1. InGa3N4 [Pm], +2% uniaxial strain along [010]: GFN1-xTB (tight binding) average volume per atom 14.0 Å³/atom
2. SnGeO2S2 [Cmmm], at 12 GPa: GGA-PBE average volume per atom 14.5 Å³/atom
3. AlFe2Mn [I4/mmm, No. 139], at 6 GPa: GGA-PBEsol average volume per atom 10.7 Å³/atom
4. ScInGa2O6 [P3m1], -0.5% biaxial strain in the (0001) plane: GGA-PBEsol average volume per atom 11.5 Å³/atom
5. Cd2InO6V [C2/m, No. 12], -1% uniaxial strain along [001]: GGA-PBEsol average volume per atom 11.6 Å³/atom
6. AlBP2 [C2/m, No. 12], +1% uniaxial strain along [010]: rev-vdW-DF2 average volume per atom 15.2 Å³/atom
7. ordered InP0.5As0.5 [P-4m2, No. 115], at 1 GPa: GGA-PBEsol average volume per atom 26.2 Å³/atom
8. C2SiTa [P3m1, No. 156]: SevenNet-0 (machine-learned potential) average volume per atom 12.2 Å³/atom
9. In6Se7 [P21/m, No. 11]: PET-MAD-S 1.6 (machine-learned potential) average volume per atom 26.3 Å³/atom [experimental value: In6Se7 (P21): volume 25.55 Å³/atom (diffraction)]
10. ordered Sr0.5Ca0.5TiO3 [P4/mmm, No. 123], at 8 GPa: rigid-ion Morse (force field) average volume per atom 11.3 Å³/atom
11. SnSi3O8 [Cmmm]: rigid-ion Morse (force field) average volume per atom 9.2 Å³/atom
12. BrIPd [R3m, No. 160]: rev-vdW-DF2 average volume per atom 26.2 Å³/atom